First-principles data

| Compound | Space group | Case | experiment | Method | Result |
|---|---|---|---|---|---|
| Ag$_{2}$SSe$_{2}$Sn | Cmc2$_{1}$ | - | - | DFT-HSE06 | theoretical direct gap E$_{g}$,dir 0.873 eV |
| chalcopyrite As$_{2}$MgSi | I$\bar{4}$2d | -4.5% biaxial strain in the (100) plane | unstrained As2MgSi (I-42d): band gap 1.83 eV | DFT-r2SCAN | theoretical direct gap E$_{g}$,dir 1.204 eV |
| C$_{8}$H$_{21}$NO$_{4}$Se | P$\bar{1}$ | - | - | HISS+SOC | theoretical direct gap E$_{g}$,dir 7.038 eV |
| C$_{13}$H$_{10}$N$_{4}$O$_{5}$ | C2 | at 2 GPa | - | HSE06+D3(BJ) | theoretical direct gap E$_{g}$,dir 2.775 eV |
| Mg3Zn4Se7 | R3m | - | - | HSE12 | theoretical direct gap E$_{g}$,dir 2.901 eV; directionally averaged hole effective mass (harmonic mean) 0.475 m_e |
| Cl$_{4}$H$_{2}$Si$_{2}$ | P2$_{1}$/c | +1.5% uniaxial strain along [001], other dimensions held | - | RS-DDH | theoretical direct gap E$_{g}$,dir 7.491 eV |
| CdZn5SSe5 | P3m1 | -2.4% uniaxial strain along [11-20], other dimensions held | - | DFT-HSE06 | theoretical direct gap E$_{g}$,dir 2.295 eV |
| Ga5Al3Te3Se5 | P3m1 | - | - | PBEsol+D3(BJ) | theoretical direct gap E$_{g}$,dir 0.548 eV |
| rutile O$_{2}$Sn | - | +1.6% uniaxial strain along [110] | unstrained O2Sn (rutile, P42/mnm): band gap 3.5 eV | rVV10 | theoretical direct gap E$_{g}$,dir 0.331 eV |
| delafossite CuGaO2 | R-3m | +3.38% shear strain between [1-100] and [0001] | unstrained CuGaO2 (Pna21): band gap 1.47 eV (powder, diffuse reflectance absorption edge) | DFT-HSE06 | theoretical direct gap E$_{g}$,dir 3.789 eV; E$_{strain}$ 1.111 meV/atom; shear stress τ 0.933 GPa |
| Ca$_{2}$H$_{2}$O$_{3}$ | P$\bar{3}$m1 | - | - | DFT-HSE06 | theoretical direct gap E$_{g}$,dir 5.497 eV |
| AsCdNaO$_{4}$ | I$\bar{4}$ | on the lattice of NaZnAsO4 | - | r2SCAN+SOC | theoretical direct gap E$_{g}$,dir 3.318 eV |